Simulation summary

Calculations on the (1 1 1) face of fluorite-type PtSn₂ (14.9 Å film) with DFT (PBE) (remark: doubtful: it includes the strain energy of another functional's geometry) yield a surface energy of 0.5 J/m².
With MACE-MPA-0 (machine-learned potential), we obtain for a hafnium substitutional on indium in AsGa₂InSb₂ [I4̄m2] (1 in 5) a substitution energy of 0.8 eV.
Calculations on the (0 1 0) face of Mo₂Ta₃ [Fmmm] (4.6 Å film) with DFT (PBEsol) yield a mean distance to the nearest neighbour of 2.637 Å, a distance between the film's outermost nuclei of 2.264 Å and a shortest distance between two atoms of 2.499 Å.
Calculations on AsC₂Mn₂Na₆O₁₄P [Pm] with r2SCAN meta-GGA yield a volume of 12 Å³ per atom.
With DFT-LDA, we obtain for a neutral B vacancy in BNbO4 [I41/amd] (36-atom cell) a mean outward shift of the defect site's first shell of neighbours of 0.057 Å and a largest shift of a host atom of 0.068 Å.
With PBEsol+D3, we obtain for a neutral phosphorus vacancy in α-O₈P₂Sr₃ (52-atom cell) a calculated gap between filled and empty levels of 0.862 eV.
With r2SCAN meta-GGA, we obtain for BrCa₄ClF₆ [Pm] (remark: doubtful: it includes the strain energy of another functional's geometry) an energy of mixing from Ca2F3Cl and Ca2F3Br in the R3m structure of 2.209 meV/atom.
With DFT (PBE), we obtain for the (0 1 0) face of GePtSiTi [Pmc2₁] (19.6 Å film) a work function of 4.8 eV.
With DFT-LDA, we obtain for a sheet of orthorhombic GeS [Pnma] (1 layer) an electron affinity of 3.8 eV. Experiment gives GeS (Pnma) an electron affinity of 4.11 eV (photoemission ionisation energy minus band gap).
With DFT-LDA, we obtain for a neutral Sn vacancy in SnGeS4 [P3m1] (24-atom cell, from the pure elements) (remark: doubtful: it includes the strain energy of another functional's geometry) a formation energy of 3.4 eV.
Calculations on a 2D slab of Cl₂N₂TiZr [P2/m] (1 layer) with HSEsol yield a calculated band gap of 2.1 eV.
Calculations on Hf substituting for V in GaVC2 [R3m] (1 in 7) with vdW-DF-cx yield a calculated widest gap near the Fermi level of 0.609 eV and a calculated gap between filled and empty levels of 0.000 eV.
With r2SCAN meta-GGA, we obtain for the (0 1 0) face of m-Li₂O₃Zr (13.6 Å film) an ionization energy of 5.6 eV.
With DFT (PBE), we obtain for B33 ZrNi [Cmcm] a formation energy of -0.5 eV per atom. In experiments on ZrNi (Cmcm), the formation enthalpy is -97.1 kJ/mol (powder, calorimetry).
With r2SCAN meta-GGA, we obtain for a neutral Na-on-Ga antisite in NaGaSe2 [I4/mcm] (32-atom cell) (remark: doubtful: the moment doesn't fit the electron count, so bands are partly filled on this k-mesh) a net spin moment of the cell of 1.105 μB and a largest spin moment on one atom of 0.124 μB.
Calculations on 4H-SiC [P63mc] with SevenNet-0+D3(BJ) (machine-learned potential) yield a volume of 10 Å³ per atom. In the lab, SiC (R3m) shows a volume of 10.33 Å³/atom (diffraction).
Calculations on a chlorine substitutional on sulfur (site 1 of 3) in NbS₆Sn₂ [P3̄m1] (1 in 24) with rVV10 yield a density of states within about 0.4 eV of the Fermi level of 0.363 states/eV per atom.
Calculations on HfO₈Si₂Sn [P1] with DFT (PBE) yield an electron effective mass of 0.95 electron masses.
With PBE+D3, we obtain for Br₆CaCsRbZn [F4̄3m] a bulk modulus of 29 GPa.
Calculations on Ge₂N₄Sn [Pm] with DFT (PBEsol) yield a mean distance from Sn to its 4 nearest neighbours of 2.011 Å.
With PET-MAD-S 1.6 (machine-learned potential), we obtain for ordered PtGe₀.₅Si₀.₅ [P2₁] (remark: doubtful) a volume of 16 Å³ per atom.
Calculations on Al₂CuRh [C2/m] with PET-MAD-S 1.6 (machine-learned potential) yield a shear modulus (Hill average) of 51.86 GPa, a Young's modulus (Hill average) of 138.0 GPa, a Poisson's ratio (Hill average) of 0.330, a longitudinal speed of sound in a polycrystal of 5.510 km/s, a transverse speed of sound in a polycrystal of 2.773 km/s and an elastic Debye temperature of 388.2 K.
Calculations on a neutral Si vacancy (next to 4 Ni) in CoNi3Si8 [Cmmm] (24-atom cell) with DFT (PBEsol) yield a density of states within about 0.4 eV of the Fermi level of 0.276 states/eV per atom.
With DFT (PBEsol), we obtain for the (1 0 0) face of ordered Hf₀.₅Ti₀.₅N [P4/nmm] (6.3 Å film) a work function of 3.1 eV.